* Be4Br6ICl (P1, #1): LDA mean atomic volume 25.3 Å³ per atom
* TiNb3 (Fm-3m): PBEsol (remark: without LO-TO splitting) top zone-centre optical mode 220 1/cm
* Cu3VS3Se (R3m), -0.75% uniaxial strain along [11-20]: AM05+U E(ε) − E(0) 0.187 meV/atom, σ (uniaxial, tension positive) -0.389 GPa
* rhombohedral tungsten(IV) sulfide, strained +1.5% in shear between [1-100] and [11-20]: rev-vdW-DF2 calculated band-gap energy 0.97 eV [observed: unstrained WS2 (3R, R3m): optical gap = 2.07 eV]
* Mg5ZnO6 (P-3m1), at 5 GPa: HSE06 calculated band-gap energy 5.59 eV
* Re4S4Te3Se (R3m, #160): r2SCAN lattice parameter along the a axis 7.042 Å, c-axis length 17.62 Å, ρ_calc 8.786 g/cc, average nearest-neighbour interatomic distance 2.473 Å, shortest bond length from Te to its first coordination sphere 2.803 Å, maximum distance from Te to its first-shell neighbors 2.805 Å
* ZnS (zinc(II) sulfide) (R3m, #160): r2SCAN mean atomic volume 19.6 Å³ per atom [observed: ZnS (4-layer polytype, P63mc): volume = 19.81 Å³/atom (diffraction)]
* Ba2BiNbO6 (C2/m), -0.8% uniaxial strain along [001]: r2SCAN E(ε) − E(0) 0.525 meV/atom, σ (uniaxial, tension positive) -1.318 GPa
* Li2TlBiBr6 (R-3, #148): LDA calculated band-gap energy 2.49 eV
* MgCd2STe2 (C2): PBEsol hole effective mass (harmonic mean over directions) 0.311 m_0
* Ti2CO (P-3m1, #164): SevenNet-0 (machine-learned potential) formation energy -1.69 eV per atom
* Ca5Te3SSe (Cm, #8): optB88-vdW calculated band-gap energy 1.53 eV
* delta-Al3Ni2 (P-3m1), +0.75% shear strain between [0001] and [11-20]: vdW-DF2 electronic density of states near the Fermi level (within about 0.2 eV) 0.272 states/eV per atom, E(ε) − E(0) 0.191 meV/atom, shear stress 0.560 GPa
* AgZnGaAl2 (I4mm), on the lattice of MgZnGaAl2: r2SCAN average nearest-neighbour interatomic distance 2.540 Å, ⟨d⟩ from the Ag site to its 16 NNs 3.270 Å
* SrCuN (P4_2/mmc, #131): PBEsol formation energy -0.49 eV per atom
* RuRh2In (Fm-3m, #225): r2SCAN net spin moment 1.07 μ_B/atom